First-principles data

## TiV5Ge2 [P-4m2, tetragonal], pressurized to 12 GPa
PET-OMat-S (machine-learned potential) results
volume: 13.0 Å³/atom

## AsCl3 [R-3, rhombohedral]
HSE06+D3 results
volume: 34.4 Å³/atom

## Ag3AuC4N4S4 [P1]
DFT-PBEsol results
volume: 17.8 Å³/atom

## CoPt2Cu5 [I4/mmm, tetragonal]
DFT-r2SCAN results
volume: 12.5 Å³/atom

## Nb4Mo3Ni2 [P-3m1], -0.75% uniaxial strain along [1-100]
DFT-HSE06 results
volume: 15.5 Å³/atom

## CrPd12Sn3 [P4/mmm, tetragonal]
DFT-PBEsol results
volume: 15.3 Å³/atom

## Zn3S2Se [R3m, rhombohedral]
MACE-MPA-0 (machine-learned potential) results
volume: 21.4 Å³/atom

## La2MnZnAs2O2 [P-4m2, tetragonal]
DFT-PBEsol results
volume: 18.2 Å³/atom

## Hf4MnRh3 [P4/mmm, tetragonal]
PET-OMAD-S (machine-learned potential) results
volume: 16.4 Å³/atom

## B20-type MnGe
DFT-PBEsol results
volume: 12.8 Å³/atom

## Pb3F4Br2 [P-3m1, trigonal]
SevenNet-l3i5 (machine-learned potential) results
volume: 25.8 Å³/atom

## TiSnZrS3Se3 [R3, rhombohedral]
SevenNet-l3i5+D3(BJ) (machine-learned potential) results
volume: 22.4 Å³/atom

## VPd6In [P4/mmm, tetragonal]
DFT-PBEsol results
volume: 14.8 Å³/atom

## chalcopyrite-type CuPN2, biaxially strained by -1.2% in the (001) plane
PET-MAD-S 1.6 (machine-learned potential) results
volume: 9.4 Å³/atom

## KFeP [P4/nmm, tetragonal], pressurized to 1.5 GPa
DFT-PBEsol results
volume: 21.9 Å³/atom

## TiCoNi2 [P4/mmm, tetragonal], biaxially strained by +1% in the (001) plane
SevenNet-l3i5 (machine-learned potential) results
volume: 11.8 Å³/atom

## CdHg2ZnTe4 [I-4, tetragonal]
SevenNet-l3i5 (machine-learned potential) results
volume: 34.8 Å³/atom

## SrAl2ZrO6 [R32]
DFT-HSE06 results
volume: 10.2 Å³/atom

## Nb3MoAl4 [Pmm2, orthorhombic]
SevenNet-0 (machine-learned potential) results
volume: 16.7 Å³/atom

## CdIn2SiO6 [R-3, rhombohedral]
DFT-HSE06 results
volume: 11.4 Å³/atom

## LaBiAl2O6 [Imm2, orthorhombic]
DFT-r2SCAN results
volume: 11.0 Å³/atom

## crystalline borazine (BNH2)
r²SCAN+D3(BJ) results
volume: 9.1 Å³/atom
experiment: volume = 10.14 Å³/atom (diffraction)

## Pt4NiHg [P4/mmm, tetragonal]
DFT-PBEsol results
volume: 15.0 Å³/atom

## Ti4AlC2S [P-6m2, hexagonal]
PET-OMAD-S (machine-learned potential) results
volume: 12.9 Å³/atom

## LaCeCu2Ge2 [P-6m2, hexagonal]
MACE-MPA-0 (machine-learned potential) results
volume: 21.5 Å³/atom

## SrZnTi2N4 [P4mm, tetragonal]
MACE-MPA-0+D3(BJ) (machine-learned potential) results
volume: 13.2 Å³/atom

## NbCo6Ti5 [Cmmm, orthorhombic], pressurized to 2 GPa
SevenNet-0 (machine-learned potential) results
volume: 13.3 Å³/atom

## SrNi2Ga2 [P4/nmm]
HISS results
volume: 17.6 Å³/atom

## S [C2/c, monoclinic], biaxially strained by +0.75% in the (100) plane
r²SCAN+D3(BJ) results
volume: 25.5 Å³/atom
experiment: unstrained S (Fddd): volume = 25.78 Å³/atom (diffraction)

## NaLi2LaBi2 [P-3m1, trigonal]
DFT-HSE06 results
volume: 25.7 Å³/atom

## NiAg3 [P4/nmm, tetragonal]
DFT-PBEsol results
volume: 15.1 Å³/atom

## CaMgMo2N6 [P1, triclinic], biaxially strained by +2% in the (010) plane
DFT-r2SCAN results
volume: 14.3 Å³/atom